DFT results

| Compound | Symmetry | Case | Functional | Remark | Result | measured |
|---|---|---|---|---|---|---|
| ordered Mg0.2Zn0.8Te | R3m | - | DFT-PBEsol | - | mass per unit volume 5.303 g/cc; mean distance to the closest neighbouring atom 2.639 Å; unit-cell edge length a 4.332 Å; cell parameter along the c axis 53.40 Å; avg. NN distance at the Te site (4 neighbors) 2.660 Å | - |
| ordered GaTe0.25Se0.5S0.25 | P3m1 | - | PBE+D3(BJ) | - | enthalpy of formation -0.5 eV atom⁻¹ | - |
| TaNb2N3 | P-3m1 | - | SevenNet-l3i5 (machine-learned potential) | - | enthalpy of formation -0.9 eV atom⁻¹ | - |
| AgBiO2 | R-3m | +1% biaxial strain in the (0001) plane | PBE+D3(BJ) | doubtful | hole effective mass (harmonic mean over directions) 1.536 m0 | - |
| TaWRh3Cu | R3m | on the lattice of TaWCo3Cu | DFT-PBEsol | - | computed band gap Eg 0.0 eV | - |
| ScBiSe2Te | - | atomically thin sheet | HSEsol | doubtful | conduction band minimum below the vacuum level 4.0 eV | - |
| ordered BaZr0.5Ti0.5O3 | Pmm2 | at 12 GPa | DFT-PBEsol | - | computed band gap Eg 2.3 eV | BaZr0.5Ti0.5O3 (alloy, Pm-3m) at ambient pressure: band gap 3.3 eV (diffuse reflectance) |
| TiNb2N3 | C2/m | - | DFT-PBEsol | - | unit-cell edge length a 10.19 Å; b-axis length 3.040 Å; cell parameter along the c axis 8.650 Å; mass per unit volume 7.550 g/cc; mean distance to the closest neighbouring atom 2.129 Å; cell angle beta (conventional cell) 115.1 degrees | - |
| LaMnZn2 | P4/mmm | -2.25% biaxial strain in the (001) plane, other dimensions held | DFT-r2SCAN | - | N(E) within ~0.2 eV of EF 0.640 states/eV per atom; avg. Fermi velocity vF 4.580 10⁵ m/s; spin polarization near the Fermi level -2.26 %; largest local spin magnetic moment μ_spin 3.690 μ_B | - |
| PdHfO3 | R-3 | - | DFT-PBE | - | enthalpy of formation -1.8 eV atom⁻¹ | - |
| GeHfO3 | Pm-3m | - | DFT-PBEsol | - | average volume per atom 14 Å³ per atom | - |
| CdCuAl4O8 | F-43m | -1% biaxial strain in the (001) plane | DFT-PBE | doubtful | N(E) within ~0.4 eV of EF 0.242 states/eV per atom; spin polarization near the Fermi level -76.69 % | - |
| Ni2GaBi | Pmc21 | -1.2% uniaxial strain along [001] | PET-MAD-S 1.6 (machine-learned potential) | - | average volume per atom 16 Å³ per atom | - |
| Al2NAs | Pm | - | DFT-PBEsol | - | average volume per atom 16 Å³ per atom | - |
| trimanganese silicide (Mn3Si) | Fm-3m | - | SevenNet-l3i5 (machine-learned potential) | - | lowest Γ-point phonon frequency excluding acoustic modes (imaginary reported as negative) 206.3 cm^-1 | - |
| HfSn3S8 | R-3m | - | DFT-PBE | - | enthalpy of formation -0.6 eV atom⁻¹ | - |
| 1T-chromium diselenide | - | - | DFT-PBEsol | - | N(E) within ~0.2 eV of EF 0.612 states/eV per atom; avg. Fermi velocity vF 3.602 10⁵ m/s; spin polarization near the Fermi level 67.31 %; largest local spin magnetic moment μ_spin 2.474 μ_B | - |
| Sn3Pb3C4Ge2 | P3m1 | - | DFT (LDA) | doubtful: it includes the strain energy of another functional's geometry | enthalpy of formation 1.0 eV atom⁻¹ | - |
| FePtPd | P3m1 | - | EAM (force field) | not the ground state; without LO-TO splitting | highest phonon wavenumber at q = 0 (without LO–TO splitting) 239 cm^-1 | - |
| wurtzite ZnSe | P63mc | - | GLLB-SC | - | computed minimum vertical band gap 2.124 eV | band gap 2.8 eV (wurtzite, 0 K, direct) |
| In6As2PSb3 | P31m | - | PBE+D3 | - | computed band gap Eg 0.0 eV | - |
| BaSrSbCl | P4/mmm | - | DFT-HSE06 | - | computed minimum vertical band gap 0.236 eV | - |
| alpha-elemental chromium | - | - | DFT-PBE | doubtful | N(E) within ~0.2 eV of EF 0.706 states/eV per atom; avg. Fermi velocity vF 5.198 10⁵ m/s; isotropic shear modulus μ (Hill approximation) 128.3 GPa; E_Hill 330.6 GPa; elastic tensor component C11 494.8 GPa; elastic tensor component C12 142.8 GPa | shear modulus 115 GPa (polycrystal, 298 K), Young's modulus 279 GPa (293 K), C11 350 GPa (single crystal, 293 K), C12 66 GPa (single crystal) |
| ZrTaCu2 | P4mm | at 2 GPa | revPBE | - | N(E) within ~0.4 eV of EF 0.912 states/eV per atom | - |
| In6GeS | P-6m2 | at 1.5 GPa | DFT (LDA) | - | average volume per atom 28 Å³ per atom | - |
| La2PdPtSi4 | Amm2 | - | DFT-PBEsol | - | average volume per atom 19 Å³ per atom | - |
| Ru2CoSn | P42/mmc | - | DFT-PBE | doubtful: it includes the strain energy of another functional's geometry | total energy with respect to the Fm-3m-ordered phase 51.94 meV per atom | - |
| RuNiGe | P63/mmc | - | DFT (LDA) | - | N(E) within ~0.2 eV of EF 0.823 states/eV per atom | - |
| Fe8Co7Ni | P4/mmm | - | DFT-PBE | - | enthalpy of formation 0.0 eV atom⁻¹ | - |
| ordered In0.5Al0.5SnO3 | R3 | +0.5% biaxial strain in the (0001) plane | PET-OMat-S+D3(BJ) (machine-learned potential) | - | elastic strain energy 0.508 meV per atom; avg. in-plane stress (+ = tension) 1.328 GPa | - |
| TiTaCo2Al8 | Imm2 | - | PET-OMat-S (machine-learned potential) | - | enthalpy of formation -0.2 eV atom⁻¹ | - |
| PbSi5C5Sn | P3m1 | - | rev-vdW-DF2 | - | mass per unit volume 5.349 g/cc; mean distance to the closest neighbouring atom 2.007 Å; unit-cell edge length a 3.120 Å; cell parameter along the c axis 19.38 Å; average distance from the Pb site to its first coordination shell 2.812 Å | - |